Within DFT-r2SCAN, Sc3AsN (space group Cmcm) is found to have a G of 87 GPa and a Young's modulus E of 209 GPa. Within PBE0, Sc15NiMg8O32 (space group C2/m, No. 12) is found to have a formation energy per atom of -3.32 eV/atom. Pb2PO4I (space group P21/c, No. 14) was studied in DFT-r2SCAN, where its magnetization M equals 0.00 μB per atom. Rb6SeI4 (space group R-3c, No. 167) was studied in DFT-r2SCAN, where its formation energy per atom equals -1.55 eV/atom. Cd2PdLa (space group Cmcm, No. 63) was studied in DFT-r2SCAN, where its formation energy per atom equals -0.64 eV/atom. TaHfAs (space group Pnma, No. 62) (compare: mixture) was studied in DFT (LDA), where its LDA equilibrium volume equals 17.05 Å³/atom and its E_form calculated within the LDA equals -0.782 eV/atom. Within DFT-r2SCAN, a (010)-oriented surface of V6Si5 (space group Ibam, No. 72) is found to have a specific surface energy of 2.12 J m⁻². Within DFT-r2SCAN, rubidium tungstate (space group C2/m, No. 12) is found to have a magnetization M of 0.00 μB per atom. MgTeO4 (space group P2/c, No. 13) was studied in DFT-r2SCAN, where its formation energy per atom equals -1.80 eV/atom. Within DFT-HSE06, RbCu2VS4 (space group Ama2) is found to have a calculated bandgap energy of 2.15 eV. Experimentally, it has a band gap of 1.45 eV (optical measurement). Within DFT-r2SCAN, CsCl-type AgLi is found to have a calculated bandgap energy of 0.00 eV. Nb2CS2 (space group R-3m) was studied in r2SCAN+rVV10, where its G equals 48 GPa and its Young's modulus E equals 119 GPa. Mg2ZrO4 (space group P4122) was studied in DFT-HSE06, where its magnetization M equals 0.00 μB per atom. Within DFT (LDA), a (221)-oriented surface of Pt3Nd (space group Pm-3m, No. 221) is found to have a specific surface energy of 1.68 J m⁻². Within DFT-r2SCAN, a dilute Cd impurity in Zr2YN3 (space group I4/mmm, No. 139) is found to have an enthalpy of dissolution per Cd atom of 1.77 eV, a dissolution energy of cadmium at saturation of 1.77 eV and a change in crystal volume on incorporating a single cadmium impurity of 3.3 Å3. Tb2TeS (space group P63/mmc, No. 194) was studied in DFT-r2SCAN (remark: 4f moments left out), where its magnetization M equals 0.00 μB per atom.